Task: estimate the DFT-r2SCAN result for P substituting for C (site 4 of 6) in Sn3Si5C6Ge2 [P1] (1 in 12) (remark: doubtful: it includes the strain energy of another functional's geometry).
Answer: substitutional energy 0.6 eV

Q: What does r²SCAN+rVV10 give for the Ge_Si defect (site 7 of 8) in Co1 Ni6 Ru1 Si8 [Pm, #6] (1 of 16 replaced)?
A: The D(E) averaged from about 0.4 eV below to about 0.4 eV above EF is 0.274 states/eV per atom.

Q: What does DFT-HSE06 give for Al4 O12 Sc1 Y3 [Pm, #6]?
A: The V/N is 10 Å³ per atom.

Q: What does r²SCAN+rVV10 give for Mn1 V4 W3(110) surface [P4/mmm, #123] (6.4 Å thick)?
A: The work function Φ is 5.0 eV.

Q: What does DFT-r2SCAN give for Cd1 Hg4 Mg1 Se4 Te6 Zn4 [P1, #1]?
A: The V/N is 30 Å³ per atom.

Q: What does PBEsol+D3 give for the Sn_In defect (site 6 of 6) in In6 S1 Se3 Te2 [P3m1, #156] (1 of 18 replaced) (remark: doubtful: it includes the strain energy of another functional's geometry)?
A: The substitutional energy is 0.9 eV.

Q: What does r²SCAN+D3(BJ) give for a two-dimensional structure of O4 Pt1 Sn1 [C2/m, #12] (2L)?
A: The calculated Eg (direct) is 2.528 eV.

Q: What does DFT-HSE06 give for Ag2 S1 Si1 Te2 [Cmc21, #36]?
A: The median optical excitation energy is 4.971 eV.

Task: estimate the DFT-r2SCAN result for the Ge_Te defect (6-fold site) in O9 Te4 [R-3, #148] (1 of 8 replaced).
Answer: total spin magnetic moment of the cell 1.999 μ_B and highest spin magnetic moment among all atomic sites 0.162 μ_B

Task: estimate the DFT-HSE06 result for C3 Hf1 Mo1 Ta2 [Cm, #8].
Answer: D(E) averaged from about 0.4 eV below to about 0.4 eV above EF 0.166 states/eV per atom

Task: estimate the HISS result for Zn3Ga5 [R-3m].
Answer: bulk elastic modulus 65 GPa

Task: estimate the rigid-ion Morse (force field) result for Ge1 Mg2 O6 Si1 [C2/m, #12].
Answer: V/N 9 Å³ per atom

Task: estimate the DFT-HSE06 result for Cu4 Mn1 Sc5 [P4/mmm, #123].
Answer: net magnetic moment μ 0.3 μ_B/atom

Q: What does SCAN+rVV10 give for Al4 Ir1 Ni2 Pt1 [Cm, #8]?
A: The D(E) averaged from about 0.4 eV below to about 0.4 eV above EF is 0.415 states/eV per atom.

Task: estimate the DFT-PBEsol result for ordered Mg1.5Zn1.5Ga(110) surface [Cmcm, #63] (7.7 Å thick).
Answer: work function Φ 3.7 eV

Task: estimate the DFT-r2SCAN result for a sheet of Y2GeCl2 [R-3m] (1 layer).
Answer: ionization potential (IP) 4.4 eV

Q: What does HSE06+D3(BJ) give for a two-dimensional structure of orthorhombic CuGeO3 (number of layers: 1) (remark: not the ground state)?
A: The calculated band-gap energy is 3.4 eV.
In the lab, bulk CuGeO3 (Pmma) shows an optical gap of 3.5 eV (roughly, at an unstated temperature, from the absorption edge).

Task: estimate the SCAN result for Ca2Nb2SnGe [Cmcm] (remark: doubtful: it includes the strain energy of another functional's geometry).
Answer: enthalpy of formation -0.4 eV atom⁻¹

Task: estimate the BEEF-vdW result for the Zr_V defect in L12 VCo3 (1 of 8 replaced).
Answer: substitutional energy 0.2 eV

Task: estimate the r²SCAN+rVV10 result for P substituting for S (site 3 of 4) in Mg3Zn3S4Se2 [P3m1] (6.25% P) (remark: doubtful: the moment doesn't fit the electron count, so bands are partly filled on this k-mesh).
Answer: total spin magnetic moment of the cell 0.794 μ_B and highest spin magnetic moment among all atomic sites 0.264 μ_B

Q: What does DFT-PBEsol give for C1 N5 Nb4 V2 [P3m1, #156]?
A: The D(E) averaged from about 0.4 eV below to about 0.4 eV above EF is 0.359 states/eV per atom.

Q: What does DFT-r2SCAN give for a neutral Li interstitial in In3Al3P5Sb [Cm] (36-atom cell)?
A: The maximum host-atom displacement is 0.209 angstrom.

Task: estimate the DFT-r2SCAN result for the Zn_Si defect in Ni1 Si1 Ta1 [R-3m, #166] (1 of 8 replaced).
Answer: unit-cell parameter a 3.892 angstrom, lattice parameter c 20.77 angstrom, average distance from the dopant site to its 4 nearest neighbors 2.455 angstrom and volume change per atom 0.860 %

Task: estimate the DFT-PBEsol result for Au1 Cl2 K1(010) surface [C2/m, #12] (14.8 Å thick).
Answer: ionization potential (IP) 6.0 eV

Q: What does PET-OMat-S (machine-learned potential) give for Ba1 Hg1 K1 Sb1(110) surface [F-43m, #216] (5.8 Å thick)?
A: The surface energy γ is 0.3 J m⁻².

Task: estimate the DFT-r2SCAN result for CsRbNbVN4 [F-43m].
Answer: electron effective mass m* 0.34 m₀

Task: estimate the DFT-PBEsol result for the Vac_As× defect (site 2 of 3) in As3 La4 Se1 [P2/c, #13] (supercell size: 32 atoms).
Answer: D(E) averaged from about 0.4 eV below to about 0.4 eV above EF 0.407 states/eV per atom

Q: What does DFT-r2SCAN give for In1 Li1 Mg2 Se4 [Ama2, #40]?
A: The direction-averaged hole mass mh (harmonic mean) is 0.595 m₀ and the median optical excitation energy is 6.260 eV.

Q: What does DFT-HSE06 give for Cu1 Ru1 Sr2 Zn6 [C2/m, #12] (remark: doubtful: it includes the strain energy of another functional's geometry)?
A: The enthalpy of formation is -0.2 eV atom⁻¹.

Task: estimate the DFT-r2SCAN result for the Zn_Cu defect in Al1 Cu2 Ga1 Te4 [I-42m, #121] (1 of 8 replaced) (remark: doubtful).
Answer: substitutional energy 0.0 eV

Task: estimate the vdW-DF3-opt1 result for ordered Hf0.2Ti0.8C [R-3m, #166].
Answer: D(E) averaged from about 0.4 eV below to about 0.4 eV above EF 0.165 states/eV per atom

Q: What does DFT-HSE06 give for the Vac_Sb× defect (site 2 of 6) in As1 Ga4 In3 Sb6 [P1, #1] (supercell size: 28 atoms)?
A: The calculated gap between the highest occupied and lowest unoccupied levels is 0.000 eV.